Simulation summary

At the GGA-PBEsol level, monoclinic BaCdH₂O₂F₂ (space group Pm) shows an electron effective mass m* of 0.46 mₑ.

At the PET-OMAD-S+D3(BJ) (machine-learned potential) level, ZrAs2O6F2 (space group P-3m1) (at 8 GPa) (remark: without LO-TO splitting) shows a highest Γ-point phonon frequency of 1032 cm^-1.

According to MS-B86bl, tetragonal BaCdIn₃ (space group I4mm) has a density of states within about 0.2 eV of the Fermi energy of 0.396 states/eV per atom.

According to LDA, fergusonite lanthanum niobate (space group C2/c) (remark: doubtful: it includes the strain energy of another functional's geometry) has a formation energy per atom of -3.5 eV/atom.

According to r²SCAN, trigonal LiTiTe₂ (space group P3̄m1) has a density of states within about 0.2 eV of the Fermi energy of 0.477 states/eV per atom, an average Fermi velocity of 1.542 10⁵ m/s, a spin polarisation near the Fermi level of 97.92 % and a max. atomic spin moment ms of 0.996 μB.

According to r²SCAN, Mn3GaC (space group Pm-3m) has an average volume per atom of 13 Å³ per atom. In the lab, Mn3GaC (Pm-3m) shows a volume of 11.83 Å³/atom (diffraction).

According to HSE06, monoclinic ZnHg₃S₂Se₂ (space group C2) has an electron effective mass m* of 0.06 mₑ.

According to GGA-PBEsol, rhombohedral Ca₂Pt₃Zn (space group R3̄m) has a density of states within about 0.4 eV of the Fermi energy of 0.370 states/eV per atom.

According to HSE06, La4CuIn (space group P4/mmm) (remark: doubtful: it relaxed to a cell whose proportions differ from the given one's by over 8%) has a formation energy per atom of -0.2 eV/atom.

According to PET-MAD-S 1.6 (machine-learned potential), trigonal Ga₆P₂AsSb₃ (space group P3m1) has a bulk modulus B0 of 59 GPa.

According to GGA-PBEsol, tetragonal Ta₃Pd₂ (space group I4/mmm) ((001) biaxial strain, ε = +1%) has a lowest Γ-point phonon frequency excluding acoustic modes (imaginary reported as negative) of 100.2 cm^-1.

At the r²SCAN+rVV10 level, WHf3Te8 (space group P-6m2) shows a formation energy per atom of -0.6 eV/atom.

According to GGA-PBEsol, monoclinic RbCrTeS (space group Cm) has a bulk modulus B0 of 43 GPa.

According to GGA-PBEsol, tetragonal AgIr₇ (space group P4/mmm) ((110) in-plane biaxial strain of -1.5%, no out-of-plane cell relaxation) has a density of states within about 0.2 eV of the Fermi energy of 0.817 states/eV per atom, an elastic strain energy of 15.28 meV/atom and a ⟨σ∥⟩ (tension positive) of -11.93 GPa.

At the SevenNet-0 (machine-learned potential) level, rhombohedral Zn₅Pb (space group R32) (lattice parameters set to Ni₅Pb values) shows a lowest Γ-point phonon frequency excluding acoustic modes (imaginary reported as negative) of -65.16 cm^-1.

At the SevenNet-0 (machine-learned potential) level, IrRu (space group C2/m) shows a formation energy per atom of 0.0 eV/atom.

According to AM05, trigonal AlWCN (space group P3m1) has a density of states within about 0.2 eV of the Fermi energy of 0.248 states/eV per atom and an average Fermi velocity of 3.974 10⁵ m/s.

According to GGA-PBEsol, hexagonal Ta₂Al (space group P6₃/mmc) has a formation energy per atom of -0.1 eV/atom. Experimentally, Ta2Al (P42/mnm) has a formation enthalpy of -34.2 kJ/mol (298 K, Knudsen effusion mass spectrometry).

According to B3LYP+SOC, tetragonal Au₂CdI₄ (space group I4̄2m) (remark: without LO-TO splitting) has a highest Γ-point phonon frequency of 128 cm^-1.

According to GLLB-SC, Pb2TeI2 (space group R-3m) has a direction-averaged hole mass mh (harmonic mean) of 0.466 mₑ.

According to rSCAN, tetragonal TiNi₄Al₅ (space group P4/mmm) has a formation energy per atom of -0.6 eV/atom.

According to GGA-PBEsol, monoclinic BaSrHfPtO₆ (space group Cm) has a Voigt–Reuss–Hill shear modulus of 59.10 GPa, an aggregate Young's modulus Y (VRH) of 159.7 GPa, an ω_max(Γ) of the simulation cell of 804.2 cm^-1, a mixing enthalpy with respect to C2/m Sr₂HfPtO₆ and C2/m Ba₂HfPtO₆ of 10.95 meV/atom, a Poisson's ratio (Voigt–Reuss–Hill average) of 0.351 and a longitudinal sound speed in the polycrystalline material of 5.426 km s⁻¹.

At the optB88-vdW level, monoclinic RuAsSe (space group P2₁/c) (remark: doubtful: it includes the strain energy of another functional's geometry) shows a formation energy per atom of -0.4 eV/atom.

At the vdW-DF-cx level, orthorhombic BaCaZnTe₃ (space group Cmcm) shows a computed min. direct gap of 1.529 eV.

According to r²SCAN, Pd5Ge (space group R32) has an average volume per atom of 15 Å³ per atom.

At the GGA-PBEsol level, orthorhombic Sc₂Ru₃In (space group Cmmm) shows an electrical resistivity at 300 K of 19 micro-ohm cm.

At the r²SCAN level, tetragonal In₂Al₅Sb₇ (space group I4̄m2) shows a lowest Γ-point phonon frequency excluding acoustic modes (imaginary reported as negative) of 35.11 cm^-1, an isotropic average of the lattice thermal conductivity tensor at 300 K of 16.33 W/(m K), a κL perpendicular to c at 300 K of 19.97 W/(m K) and an orientation-averaged phonon thermal conductivity at 300 K for isotopically pure material of 16.55 W/(m K).

At the LDA level, cubic PbF₃ (space group Fm3̄m) shows a computed min. direct gap of 2.598 eV.

According to rMS-RPBEl, trigonal TaTi₂Si₃C₆ (space group P3m1) (remark: doubtful: the average over energy may be far from the value at the Fermi level itself, and can even change the other way) has a density of states within about 0.4 eV of the Fermi energy of 0.260 states/eV per atom.

At the HSE06 level, tetragonal TaPd (space group P4/nmm) (uniaxially strained by +1.6% along [100]) (remark: without LO-TO splitting) shows a highest Γ-point phonon frequency of 202 cm^-1.

At the optB88-vdW level, tetragonal BaRa₂PbF₈ (space group P4/mmm) (remark: doubtful: it includes the strain energy of another functional's geometry) shows a mixing enthalpy with respect to Pm3̄m BaRa₃F₈ and Pm3̄m BaPb₃F₈ of 10.30 meV/atom.

According to r²SCAN+D3(BJ), tetragonal Au₂Bi₂O₂SSe (space group P4mm) has a formation energy per atom of -0.6 eV/atom.